Crystal	Symmetry	System	experimental value	Functional	Remark	Volume [Å³ per atom]
Zn₂SSe	No. 156	-	-	r2SCAN	-	21.1
EuAg3Au2	Cmmm	-	-	PBEsol	-	20.2
Sn₃GeO₈	No. 10	-	-	PBE+D3(BJ)	-	13.1
Al₂Co	No. 65	at 10 GPa	-	LDA	-	11.6
epsilon-tungsten hemicarbide	-	-1.5% biaxial strain in the (0001) plane	-	PET-OMAD-S (machine-learned potential)	-	12.2
NbTaO₅	No. 6	+1.5% uniaxial strain along [001]	-	CHGNet 0.3.0+D3(BJ) (machine-learned potential)	-	14.2
MoSSe	No. 186	-	-	GFN1-xTB (tight binding)	doubtful: it relaxed to a cell whose proportions differ from the given one's by over 8%	18.9
SiO2	Fd-3m	-	volume 15.04 Å³/atom (diffraction)	MACE-MPA-0 (machine-learned potential)	-	17.3
Al₃As₂Sb	No. 119	+1% biaxial strain in the (001) plane	-	PET-OMAD-S (machine-learned potential)	-	25.1
Hf3Co2Si3	Cmcm	+2% biaxial strain in the (001) plane	-	PBE	-	15.7
B₁₃C₂	No. 166	-	-	RPBE	-	7.6
Mg₂PCl	No. 160	-1.2% biaxial strain in the (0001) plane	-	PBE	-	25.7
6H-zinc monosulfide	-	-1.6% biaxial strain in the (0001) plane	unstrained ZnS (8-layer polytype, P63mc): volume 19.71 Å³/atom (diffraction)	Stillinger-Weber (force field)	-	19.5
GeSi11	Cm	-1.6% biaxial strain in the (001) plane	-	Tersoff (force field)	-	19.8
MgNaAs	No. 129	-1.5% biaxial strain in the (001) plane	unstrained MgNaAs (P4/nmm): volume 23.26 Å³/atom (diffraction)	WC	-	22.6
Tl₃CdNa₄	No. 115	-	-	PBEsol	-	25.4